{"formula": "ZrTiNbN3", "sg": "Imm2", "case": "(010) surface, 4.4 Å film", "xc": "WC", "calculated band gap [eV]": 0.00}
{"formula": "SnSSe", "sg": "P63mc", "case": "sheet, 1 layer", "lab value": "SnSSe (alloy, P-3m1): band gap = 1.59 eV (nanostructure, diffuse reflectance)", "xc": "HSE06@PBE", "calculated band gap [eV]": 1.70}
{"formula": "rhombohedral ordered Zn0.5Cd0.5Se", "sg": "R3m, no. 160", "lab value": "Zn0.5Cd0.5Se (alloy, F-43m): band gap = 2.1 eV (experimental value quoted from Adachi's 2009 compilation)", "xc": "HSE06@PBE", "calculated band gap [eV]": 1.58}
{"formula": "In2AlN3", "sg": "Imm2", "case": "(010) surface, 5.1 Å film", "xc": "HSE06@PBE", "calculated band gap [eV]": 1.23}
{"formula": "GeSe", "case": "sheet", "xc": "HSE06@PBE", "calculated band gap [eV]": 1.39}
{"formula": "W2S3Te", "sg": "Pmn21", "case": "sheet, 3 layers", "xc": "LDA", "remark": "doubtful: the gap is so narrow that the bands may be crossed or inverted", "calculated band gap [eV]": 0.02}
{"formula": "Fe2Co3MnNi2", "sg": "Pmmm", "xc": "AM05", "calculated band gap [eV]": 0.00}
{"formula": "tetragonal NbSb2O3", "sg": "P4/mmm, no. 123", "xc": "r2SCAN+rVV10", "calculated band gap [eV]": 0.00}